La2Ni2In in P4/mbm, biaxially strained by +3.6% in the (100) plane; r²SCAN; cell length c: 4.008 Å; ρ: 7.298 g cm⁻³; avg. NN distance r_NN: 2.766 Å; shortest La–neighbor distance in the first coordination shell: 2.999 Å; maximum first-shell bond length around lanthanum: 3.072 Å; strain perpendicular to the (100) plane: -3.892 % [expt.: unstrained La2Ni2In (tetragonal Mo2FeB2 type, P4/mbm): a = 7.645, c = 3.891 Å (single crystal, powder XRD)]
ZrTe2 in P63mc, uniaxial strain ∥ [11-20]: +3.6%; r2SCAN+D3(BJ); cell length c: 13.61 Å; ρ: 5.971 g cm⁻³; avg. NN distance r_NN: 2.896 Å; shortest Zr–neighbor distance in the first coordination shell: 2.894 Å; maximum first-shell bond length around zirconium: 2.928 Å; average Poisson strain: -0.789 % [expt.: unstrained ZrTe2 (P-3m1): density = 6.38 g/cm³]
ZrVCu2Ga4 in P4mm, uniaxial strain ∥ [100]: -3%; r²SCAN; cell length c: 8.501 Å; ρ: 7.576 g cm⁻³; avg. NN distance r_NN: 2.577 Å; shortest V–neighbor distance in the first coordination shell: 2.616 Å; maximum first-shell bond length around vanadium: 2.811 Å; average Poisson strain: 1.051 %
Ba3Ni2O6 in I4/mmm, biaxially strained by -0.8% in the (100) plane; r²SCAN; cell length c: 21.41 Å; ρ: 6.373 g cm⁻³; avg. NN distance r_NN: 2.148 Å; shortest Ba–neighbor distance in the first coordination shell: 2.696 Å; maximum first-shell bond length around barium: 2.809 Å; strain perpendicular to the (100) plane: 0.786 %